compound & symmetry & case & functional & result & experiment \\
\hline
AuY$_{5}$Te$_{4}$(001) surface & I4/m & - & r²SCAN+rVV10 & vacuum work function 3.24 eV & - \\
Pd$_{2}$Na$_{3}$O$_{4}$ & Cmcm & - & Meep, on r²SCAN with the gap of HSE06 & photomask dense-line image contrast 99.7 %; mask-induced best-focus difference between two pitches 7.3 nm & - \\
Cd$_{2}$HgS$_{3}$ & Cmc2$_{1}$ & temperature: 300, bands: hse06, carriers: holes, doping: 19 & AMSET without the carriers' screening of phonons (r²SCAN's bands fitted to HSE06's, with spin-orbit coupling) & p-type Seebeck coefficient S (10¹⁹ cm⁻³, 300 K, AMSET) 350 μV K⁻¹; p-type PF_max (AMSET, 300 K) 5.9 μW/(cm K²); peak thermoelectric power factor (PF) for holes along the most favorable axis calculated with AMSET at room temperature 6.4 μW/(cm K²); ratio of the maximum p-type power factor along the best axis to the worst-axis power factor at the same carrier concentration (AMSET, 300 K) 1.1; peak p-type ZT at room temperature with an assumed lattice thermal conductivity 0.13 & - \\
In3AlP4 & I-42m & - & HSEsol & computed band gap 2.05 eV & In3AlP4 (alloy, P63mc): band gap 2.05 eV (nanostructure, 300 K, cathodoluminescence) \\